Calculated properties

Calculations on a Liᵢ⁰ center in KInO₂ in R3̄m (28-atom cell, μ_i = μ_i(pure element)) with SevenNet-l3i5 (machine-learned potential) yield an E_form of 0.71 eV.
Calculations on the (10-11) surface of RaAs2O6 in P-31m (10.4 Å film) with rMS-RPBEl yield an ionization energy of 6.45 eV.
With HSE03, we obtain for a Li_{Cd} center in Ca₅Cu₂Cd in Fmmm (site fraction 1/4) an electronic density of states near the Fermi level (within about 0.4 eV) of 0.608 states/eV per atom.
With DFT-PBEsol, we obtain for M-type TbTaO₄ an a of 6.960 Å, a lattice parameter b of 10.94 Å, a unit cell dimension c of 5.062 Å, a crystal density of 9.119 g/cc, an average nearest-neighbor distance of 1.964 Å and a conventional unit cell angle β of 130.3 degrees. In experiments on it, b = 11.019 Å (single crystal, 300 K, single-crystal X-ray diffraction, on the paper's own axes).
Calculations on a Nb_{Ru} center in orthorhombic RuB₂ (site fraction 1/8) with DFT-r2SCAN yield an electronic density of states near the Fermi level (within about 0.4 eV) of 0.196 states/eV per atom.
With DFT-HSE06, we obtain for an Au_{Ir} center in Zr₅Ir₃ in P6₃/mcm (8.33% Au-doped) an electronic density of states near the Fermi level (within about 0.4 eV) of 0.703 states/eV per atom.
Calculations on a neutral Si interstitial in BaCu2Si in Pmmn (32-atom cell, from the pure elements) with DFT-HSE06 (remark: doubtful: it includes the strain energy of another functional's geometry) yield an E_form of 1.37 eV.
Calculations on BaSrBiF₂ in I4mm with SevenNet-0 (machine-learned potential) (remark: without LO-TO splitting) yield a highest Γ-point phonon frequency of 235 cm^-1.
With DFT-PBEsol, we obtain for a V_{P}⁰ center (site 4 of 6) in InGa₄BP₆ in P1 (24-atom host supercell) (remark: doubtful) a net spin magnetization integrated over the cell of 0.391 μ_B and a maximum site-projected spin moment of 0.033 μ_B.
With DFT-r2SCAN, we obtain for the Sc₃Ga (111) surface in Pm3̄m (t_film = 10.0 Å) an E_vac − E_F of 3.72 eV.
Calculations on the SrSnS₃ (112̄0) surface in R3̄ (t_film = 13.6 Å) with DFT-r2SCAN yield an average nearest-neighbor distance of 2.594 Å, a film thickness t from the outermost nuclear positions of 12.79 Å and a smallest interatomic separation of 2.410 Å.
With SOGGA, we obtain for the PtPb₂ (100) surface in I4/mcm (t_film = 7.0 Å) an E_vac − E_F of 3.47 eV.
Calculations on Ti₄VPd₃ in P4/mmm with PET-OMat-S (machine-learned potential) yield a ΔH_f of -0.41 eV per atom.
Calculations on the GdAu₂Si₂ (100) surface in I4/mmm (t_film = 6.3 Å) with HSE12s yield an E_vac − E_F of 4.43 eV.
With DFT-HSE06, we obtain for a C_{N} center (site 2 of 2) in Ga₄N₃P in I4̄2m (8.33% C-doped) a theoretical energy gap between occupied and unoccupied states of 0.000 eV, a net spin magnetization integrated over the cell of 1 μ_B and a maximum site-projected spin moment of 0.321 μ_B.
Calculations on a (001) film of ThN (with a thickness of about 13 Å) with HISS yield an electronic density of states near the Fermi level (within about 0.2 eV) of 0.346 states/eV per atom.
Calculations on the (100) surface of TiGeO4 in C2/m (14.0 Å film) with r²SCAN+D3(BJ) yield an electron affinity (EA) of 4.06 eV.
Calculations on the (001) surface of TiTaO4 in P2/c (7.5 Å film) with v2-sregTM yield an electronic density of states near the Fermi level (within about 0.2 eV) of 0.347 states/eV per atom, a spin polarisation in the vicinity of the Fermi level of 92.19 % and a maximum site-projected spin moment of 0.954 μ_B.
Calculations on a Nb_{Ti} center in Ti₆Pt₇Al₁₆ in Fm3̄m (site fraction 1/6) with r²SCAN+SOC yield an electronic density of states near the Fermi level (within about 0.4 eV) of 0.294 states/eV per atom.
Calculations on the (100) surface of Pd3In in Pmmn (9.2 Å film) with mBEEF yield an electronic density of states near the Fermi level (within about 0.2 eV) of 0.484 states/eV per atom.
Calculations on the (110) surface of PdAuIn2 in Fm-3m (11.7 Å film) with WC yield an E_vac − E_F of 4.44 eV.
Calculations on an Au_{Cu}⁰ center (next to 2 Ag, 3 Au, 2 Cu and 3 Sn) in AgAu₃Cu₂Sn₂ in Pm (32-atom cell, μ_i = μ_i(pure element)) with r²SCAN+D3(BJ) (remark: doubtful: it includes the strain energy of another functional's geometry) yield an E_form of -0.27 eV.
With DFT-HSE06, we obtain for a Si_{As} center (site 2 of 5) in Ga₂Al₄As₅Sb in Cm (site fraction 1/15) (remark: doubtful: the k-mesh, or the interpolation on it, may be too coarse) a theoretical largest energy gap near the Fermi level of 1.389 eV.
With DFT-r2SCAN, we obtain for the ordered Ga₀.₄Al₀.₆ (101̄1) surface in R3̄m (t_film = 10.0 Å) an E_surf of 0.75 J m-2.